Computed values

We ran PBEsol on the (100) surface plane of HfO2 (hafnium dioxide) in P4_2/nmc, tetragonal (film 5.3 angstroms in thickness) and found that its E_vac − E_VBM is 4.6 eV. When B substituting for C in Ti2CN in I41/amd (12.5% B) is calculated with PBE, the unit-cell parameter a is 4.292 angstrom, the lattice parameter c is 8.616 angstrom, the avg. dopant–NN distance (6 neighbors) is 2.171 angstrom and the per-atom volume change ΔV/V_0 is 0.637 %. When a free-standing 2D crystal of InS (indium(II) sulfide) in R3m, rhombohedral (4 monolayers) is calculated with PBE+D3(BJ), the cleavage energy is 0.3 J m⁻². When Mg4Ti2SiGeO12 in R3 is calculated with rigid-ion Morse (force field), the volume is 10 Å³ per atom. When the (0001) surface plane of Sn (elemental tin) in P6_3/mmc, hexagonal (d_slab = 23.0 Å, hydrogen termination) is calculated with PBE, the z_max − z_min of the non-H nuclei in the slab is 20.04 angstrom and the shortest distance between non-H atoms is 2.859 angstrom. When a neutral Se-on-S antisite (site 1 of 5) in Mo4S5Se3 in Pm, monoclinic (supercell of 24 atoms) is calculated with PBE+D3(BJ), the mean outward relaxation of the nearest neighbours around the defect is 0.025 angstrom and the largest host-atom relaxation distance is 0.027 angstrom. When Ni2GeSi in P2_1/m, monoclinic is calculated with PBE, the DOS near E_F (about ±0.2 eV) is 0.319 states/eV per atom. We ran r2SCAN on the (100) surface plane of Mg2Cd2HgTeSe4 in C2, monoclinic (film 19.4 angstroms in thickness) (remark: doubtful: the cells may differ in a second way, such as a distortion that only some of them made, so their differences needn't come from the stated change) and found that its theoretical minimum direct band gap is 1.252 eV. When the (010) surface plane of WMoSi4 in Cmmm, orthorhombic (film 3.9 angstroms in thickness) is calculated with PBEsol, the DOS near E_F (about ±0.2 eV) is 1.100 states/eV per atom. When B1 lead monotelluride is calculated with GFN1-xTB (tight binding), the volume is 30 Å³ per atom. Measurements on it find a volume of 33.90 Å³/atom (diffraction). When the (110) surface plane of ZrTiSi4 in F222, orthorhombic (film 8.6 angstroms in thickness) is calculated with PBE, the DOS near E_F (about ±0.2 eV) is 0.607 states/eV per atom. When a free-standing 2D crystal of VReSeS3 is calculated with MS2 (remark: doubtful: it includes the strain energy of another functional's geometry), the ΔE_mix vs. isostructural 2D VReS4 and 2D VReSe4 is 0.338 meV/atom. When a neutral C monovacancy (site 1 of 2) in Si5C3Ge2 in C2, monoclinic (supercell of 30 atoms) is calculated with PBEsol, the mean outward relaxation of the nearest neighbours around the defect is -0.180 angstrom and the largest host-atom relaxation distance is 1.245 angstrom. We ran LDA on SnGe in Pmna, orthorhombic and found that its volume is 28 Å³ per atom. We ran PET-OMAD-S (machine-learned potential) on the (100) surface plane of TiGeSi in Fdd2, orthorhombic (film 4.9 angstroms in thickness) and found that its surface energy per unit area is 1.4 J m⁻². We ran PBE0@PBE on a free-standing 2D crystal of HfZrS6 in Pm, monoclinic (2 monolayers) and found that its theoretical minimum direct band gap is 2.687 eV. We ran HSE06 on neutral interstitial As in chalcopyrite MgSnAs2 (supercell of 32 atoms) and found that its largest single-site spin moment (m_max) is 0.140 Bohr magnetons. We ran PBE+D3 on Pb incorporated on the Sn sublattice in KSnO3 in P4mm, tetragonal (doped with 12.5% lead) (remark: doubtful) and found that its DOS near E_F (about ±0.4 eV) is 0.764 states/eV per atom. When GaAl2P2As in Imm2, orthorhombic is calculated with PBEsol, the unit-cell parameter a is 3.914 angstrom, the cell length b is 11.73 angstrom, the lattice parameter c is 5.523 angstrom, the ρ_calc is 3.413 g/cm^3, the average nearest-neighbor distance ⟨d_NN⟩ is 2.377 angstrom and the minimum interatomic distance is 2.364 angstrom. We ran HSE06 on the (110) surface plane of AlN (aluminium nitride) in F-43m, cubic (film 6.2 angstroms in thickness) and found that its E_vac − E_VBM is 6.6 eV. As measured, AlN (P63mc) has an ionisation energy of 9.5 eV (air-exposed epitaxial film, unchanged after sputter and anneal, synchrotron ARUPS). When the (001) surface plane of rock salt magnesium selenide (film 13.6 angstroms in thickness) is calculated with revPBE, the surface energy per unit area is 0.2 J m⁻². When MgCdGe2P4 in I-4, tetragonal is calculated with PBEsol, the ρ_calc is 3.825 g/cm^3, the average nearest-neighbor distance ⟨d_NN⟩ is 2.383 angstrom, the unit-cell parameter a is 5.736 angstrom, the lattice parameter c is 10.71 angstrom, the average distance between Mg and its 4 nearest neighbours is 2.523 angstrom and the average distance between Cd and its 4 nearest neighbours is 2.550 angstrom. We ran revPBE on the (100) surface plane of TiWO5 in Pmn2_1, orthorhombic (film 7.6 angstroms in thickness) and found that its CBM depth below vacuum is 4.5 eV. When Nb incorporated on the W sublattice in WMoCuAl5 in P4/mmm, tetragonal (substitution level 1/4) is calculated with optB86b-vdW, the DOS near E_F (about ±0.4 eV) is 0.205 states/eV per atom. When PbCdI4 in P2/m, monoclinic is calculated with PBE+D3(BJ), the E_f is -0.9 eV per atom. When the (010) surface plane of PtPdMg2 in C2/m, monoclinic (film 9.0 angstroms in thickness) is calculated with r2SCAN (remark: doubtful: it includes the strain energy of another functional's geometry), the surface energy per unit area is 1.1 J m⁻². When the (010) surface of HfTiO4 in P21/m (3.6 Å film) is calculated with PBE, the average nearest-neighbor distance ⟨d_NN⟩ is 1.875 angstrom, the slab thickness d between the centres of the outermost atoms is 2.572 angstrom and the minimum interatomic distance is 1.806 angstrom. We ran PBE on a neutral Mg monovacancy in MgCd2SeTe2 in P3m1, trigonal (supercell of 24 atoms) and found that its mean outward relaxation of the nearest neighbours around the defect is -0.024 angstrom and its largest host-atom relaxation distance is 0.299 angstrom. When Cd substituting for Al in AgAlS2 in P3m1 (1 in 9) is calculated with PBEsol, the theoretical widest gap in the density of states around E_F is 1.240 eV and the theoretical gap between the highest occupied and lowest unoccupied levels is 0.000 eV. As measured, undoped AgAlS2 (chalcopyrite, I-42d) has a band gap of 3.13 eV. We ran r2SCAN on a free-standing 2D crystal of WVS4 in Pmmn, orthorhombic (1-layer slab) and found that its theoretical bandgap is 0.0 eV. We ran PBE on Y2TaNbO8 in P2, monoclinic and found that its average distance between Nb and its 4 nearest neighbours is 1.926 angstrom and its average distance between Ta and its 4 nearest neighbours is 1.931 angstrom. When a neutral Ge monovacancy (next to 4 Si) in SnSi4Ge5 in Cm, monoclinic (supercell of 30 atoms) is calculated with PBEsol, the mean outward relaxation of the nearest neighbours around the defect is -0.621 angstrom and the largest host-atom relaxation distance is 2.250 angstrom.